PBEsol run on D03 Mg3Nd finished: density of states within about 0.2 eV of the Fermi level = 2.450 states/eV per atom, mean Fermi velocity = 1.044 10⁵ m/s, spin polarisation near the Fermi level = 82.12 %, largest spin moment on one atom = 3.404 μB [experiment: ordered moment 1.3 μB (for Nd, 2 K, neutron diffraction)]
SevenNet-0+D3(BJ) (machine-learned potential) run on GeSbSe3 (R-3) finished: lowest optical phonon at the zone centre (negative if imaginary) = 37.65 cm⁻¹
PBEsol+DMFT run on RhTeS2 (C2/m) finished: largest lasting moment of a d shell in the paramagnet = 0.035 μB, largest instantaneous moment of a d shell = 1.174 μB, mass enhancement of the quasiparticles = 1.012
r2SCAN run on La3Y3InGa2Ge3 (C2) finished: lattice constant a = 9.415 Å, lattice constant b = 11.29 Å, lattice constant c = 6.115 Å, density = 6.089 g/cm³, mean distance to the nearest neighbour = 2.882 Å, β of the conventional cell = 104.2 °
r2SCAN run on orthorhombic copper germanium selenide finished: volume = 21.6 Å³ per atom [experiment: Cu2GeSe3 (Cc): volume 21.48 Å³/atom (293 K, diffraction)]
PBEsol+SOC run on Mn2CoSn (F-43m) finished: density of states within about 0.2 eV of the Fermi level = 1.325 states/eV per atom, largest spin moment on one atom = 3.246 μB, largest orbital moment on one atom, in size = 0.070 μB
HSE06 run on RbMgAsBr5Cl (P1) finished: volume = 34.8 Å³ per atom
rigid-ion Morse (force field) run on CaZrGeO5 (C2/c) finished: volume = 13.7 Å³ per atom
HSE06 run on TiMo2Mn (F-43m) finished: volume = 14.1 Å³ per atom
LDA run on Fe2Co (P-3m1), (0001) plane strained biaxially by -1.5% finished: density of states within about 0.2 eV of the Fermi level = 0.656 states/eV per atom, spin polarisation near the Fermi level = -16.05 %, largest spin moment on one atom = 2.592 μB
r2SCAN run on La2SbTe (R3m) finished: density = 6.209 g/cm³, mean distance to the nearest neighbour = 3.235 Å, lattice constant a = 4.513 Å, lattice constant c = 23.97 Å, mean distance from the La site to its 6 nearest neighbours = 3.285 Å
r2SCAN run on GaAl3AsSb3 (P3m1), ε_[0001] = +2.4%, uniaxial finished: lattice constant a = 4.254 Å, lattice constant c = 14.41 Å, density = 4.343 g/cm³, mean distance to the nearest neighbour = 2.606 Å, shortest distance from Al to its first shell of neighbours = 2.509 Å, longest distance from Al to its first shell of neighbours = 2.716 Å
PET-MAD-S 1.6+D3(BJ) (machine-learned potential) run on NaGeP (P3m1) finished: shear modulus (Hill average) = 34.13 GPa, Young's modulus (Hill average) = 82.57 GPa, elastic constant C11 = 113.4 GPa, elastic constant C12 = 27.59 GPa, elastic constant C13 = 17.35 GPa, elastic constant C33 = 82.39 GPa
PBEsol run on scheelite-type calcium molybdate, [001] axis strained by +2%, remaining dimensions unchanged finished: computed smallest direct gap = 3.394 eV [experiment: unstrained CaMoO4 (tetragonal scheelite, I41/a): band gap 3.79 eV (powder, UV-vis diffuse reflectance)]
SOGGA run on Nb2VB4 (Immm) finished: density of states within about 0.2 eV of the Fermi level = 0.365 states/eV per atom
r2SCAN+D3(BJ)-ATM+SOC run on Hf3Nb5Ru4 (I4/mmm), +2% uniaxial strain along [001] finished: density of states within about 0.4 eV of the Fermi level = 0.688 states/eV per atom, uniaxial stress, positive in tension = 2.318 GPa
WC run on BaSrC2O6 (Pm) finished: volume = 14.4 Å³ per atom
r2SCAN run on FrHO (Cmc2_1) (remark: without LO-TO splitting) finished: top optical phonon = 3639 cm⁻¹
rSCAN run on Mg3Sc4Al (P4/mmm) finished: volume = 22.1 Å³ per atom
DSH run on MgS (P42/mnm), +2% biaxial strain in the (110) plane, other dimensions held finished: computed band gap = 5.25 eV
PBEsol run on MgIn2GeN4 (I-42m), -1.5% biaxial strain in (100), no Poisson relaxation finished: lowest optical phonon at the zone centre (negative if imaginary) = 140.1 cm⁻¹
SevenNet-0+D3(BJ) (machine-learned potential) run on zinc-blende beryllium sulfide, +1.5% biaxial strain in (110), no Poisson relaxation finished: energy relative to the unstrained cell = 4.861 meV/atom, mean in-plane stress, positive in tension = 3.601 GPa
PBEsol run on Ti2RhSi2 (P4/mbm) finished: elastic constant C33 = 263.9 GPa, elastic constant C44 = 130.6 GPa, Poisson's ratio (Hill average) = 0.233, longitudinal speed of sound in a polycrystal = 7.604 km/s, transverse speed of sound in a polycrystal = 4.486 km/s, elastic Debye temperature = 609.5 K
LDA run on Pt2MgGa (P4/mmm) finished: energy of formation = -0.74 eV per atom